Simulation summary

[PET-OMat-S (machine-learned potential)] LaVO2S (P4/mmm): volume per atom = 15.5 Å³ per atom
[PBE] face-centered cubic gold: elastic modulus C44 = 27.47 GPa, Poisson's ratio (Hill) = 0.435, longitudinal wave speed cL in a polycrystal = 3.021 km s⁻¹, vt (polycrystal) = 1.022 km s⁻¹, Debye temperature ΘD from the average sound velocity = 132.3 K; vs lab value: C44 42 GPa (fcc, 298 K), Poisson's ratio 0.42 (fcc), longitudinal speed of sound 3240 m/s (293 K, hard-drawn), transverse speed of sound 1.2 km/s (polycrystal, 295 K), Debye temperature 170 K (approximate)
[PBEsol] KCrCl3 (Pm-3m): mass per unit volume = 2.834 g cm⁻³, mean nearest-neighbor separation = 2.638 Å, unit cell dimension a = 4.872 Å, average Cl-site bond length (2 nearest neighbors) = 2.436 Å
[r2SCAN] TaW2Mo (C2/m), C2/m atomic arrangement with 67% mixed pairs: energy relative to the C2/m ordering with 44% unlike pairs = -9.855 meV atom⁻¹
[MACE-MPA-0 (machine-learned potential)] TaNbAsP (Imm2), biaxial ε∥ = -1.5%, (001) plane: volume per atom = 16.3 Å³ per atom
[PBEsol] TiC (titanium monocarbide) (P6_3/mmc), +2% equibiaxial strain in (10-10), other strain components zero: mean nearest-neighbor separation = 2.086 Å, d_min(C–first shell) = 2.086 Å, maximum first-shell C–neighbour separation r_max = 2.168 Å
[LDA] Ca2TiNbO6 (P4/mmm) (remark: doubtful): D(E) averaged from about 0.2 eV below to about 0.2 eV above EF = 0.194 states/eV per atom
[HSE06] FeCSe3 (R-3c): calculated bandgap energy = 0.00 eV
[PBE] CsAu2Br3 (Cmcm): volume per atom = 36.4 Å³ per atom
[PBE+D3(BJ)] ZnSnO2 (Pm): average Zn-site bond length (4 nearest neighbors) = 2.066 Å
[PBEsol] Sr2TiNbO6 (P4/mmm), [100] axis strained uniaxially by -3%: calculated bandgap energy = 0.00 eV
[PBE] TiO2 (titania) (Pca2_1), in the unit cell of HfO2: calculated Eg (direct) = 2.039 eV; vs lab value: unstrained TiO2 (anatase, I41/amd): smallest direct gap 3.5 eV
[r2SCAN+D3(BJ)] MgSn5O6 (P4mm), biaxial ε∥ = +0.8%, (001) plane: effective mass of electrons = 0.38 m_0
[PBEsol] ScGa2AlN4 (Pm): effective mass of electrons = 0.25 m_0
[PBE] rock-salt GeS (Fm-3m): mass per unit volume = 4.361 g cm⁻³, mean nearest-neighbor separation = 2.711 Å, unit cell dimension a = 5.423 Å, average S-site bond length (6 nearest neighbors) = 2.711 Å; vs lab value: GeS (amorphous): density 3.31 g/cm³
[PET-OMAD-S (machine-learned potential)] InGaPSb (P3m1): bulk modulus K = 54 GPa
[PBEsol] RuSi (ruthenium monosilicide) (P6_3/mmc): D(E) averaged from about 0.2 eV below to about 0.2 eV above EF = 0.534 states/eV per atom, mean magnitude of the group velocity on the Fermi surface = 2.383 10⁵ m/s, relative energy E_rel (reference: P213 structure) = 273.8 meV atom⁻¹
[PBE] Fe3Ni5 (Pmm2), biaxial ε∥ = +1%, (001) plane: calculated bandgap energy = 0.00 eV
[PBE+rVV10L] AuCuSn2 (Pmma): D(E) averaged from about 0.2 eV below to about 0.2 eV above EF = 0.364 states/eV per atom
[SCAN] BaSb2 (P21/m), +3% biaxial strain in the (001) plane, other dimensions held: D(E) averaged from about 0.2 eV below to about 0.2 eV above EF = 0.159 states/eV per atom
[GFN1-xTB (tight binding)] NbWS2Se2, two-dimensional (2D) nanosheet: D(E) averaged from about 0.2 eV below to about 0.2 eV above EF = 0.754 states/eV per atom
[PBE0@PBE] BaSrHf2O6 (P4/mmm): calculated Eg (direct) = 6.410 eV
[PBE0@PBE] K2Se (dipotassium selenide) (Fm-3m), in the unit cell of K2S: calculated bandgap energy = 4.19 eV
[GFN1-xTB (tight binding)] wurtzite carborundum: isotropic shear modulus μ (Hill approximation) = 132.9 GPa, aggregate Young's modulus Y (VRH) = 327.2 GPa, elastic modulus C11 = 396.5 GPa, elastic modulus C12 = 121.9 GPa, elastic modulus C13 = 80.01 GPa, elastic modulus C33 = 469.4 GPa; vs lab value: SiC (phase not stated): shear modulus 181 GPa (sublimed, 3.157 g/cm3), Young's modulus 440 GPa (ceramic, fully dense)